Simulation summary

HSE06+D3(BJ) predicts that YHBr2 (space group P63/mmc) has a computed smallest direct gap of 4.608 eV, a hole eff. mass (directional harmonic avg.) of 1.102 m0, a Hill-averaged shear modulus GH of 21.63 GPa, an E_VRH of 53.47 GPa, an elastic stiffness c11 of 108.7 GPa and an elastic stiffness c12 of 25.09 GPa.

evGW@r2SCAN gives orthorhombic Cu2CdSiS4 (space group Pmn2_1) (+1.5% uniaxial strain along [010]) (remark: doubtful: the differences between the cells may be largely numerical noise or rounding) a computed smallest direct gap of 2.104 eV. As measured, unstrained Cu2CdSiS4 (orthorhombic, Pmn21) has a band gap of 2.45 eV.

HSEsol predicts that trigonal CsNaZn2P2 (cesium sodium zinc phosphide) (space group P-3m1) has a computed smallest direct gap of 1.472 eV.

DD-PBE0 predicts that trigonal GaAl2P3 (gallium aluminum phosphide) (space group P3m1) (at 4 GPa) has a computed smallest direct gap of 3.039 eV.

HLE17 gives monoclinic BaAs2Sb (space group C2/m) a computed smallest direct gap of 1.004 eV.

vdW-DF-cx gives HgPbZn3S3Te2 (space group Cm) (on the lattice of CdHgZn3S3Te2) a computed smallest direct gap of 0.977 eV.

revM06 gives CaHN (space group Pnma) (on the lattice of SrHN) a computed smallest direct gap of 4.593 eV.

DD-PBE0 gives Sr3Al2As4 (space group C2/c) a computed smallest direct gap of 1.816 eV.

optB86b-vdW gives rhombohedral MgBi2Te4 (magnesium bismuth telluride) (space group R-3m) (+2.4% shear strain between [0001] and [1-100]) a computed smallest direct gap of 0.542 eV.

r2SCAN predicts that monoclinic KSbS2 (space group C2/c) has a computed smallest direct gap of 1.901 eV. Experiment gives it a band gap of 1.67 eV (polycrystal, 300 K, database entry flagged as not calculated).

HISS predicts that tetragonal ZnPbP2 (zinc lead phosphide) (space group I-42d) has a computed smallest direct gap of 0.986 eV.

HSE06+D3(BJ) gives rhombohedral WSTe (space group R3m) (-1.5% biaxial strain in the (0001) plane, other dimensions held) a computed smallest direct gap of 2.013 eV.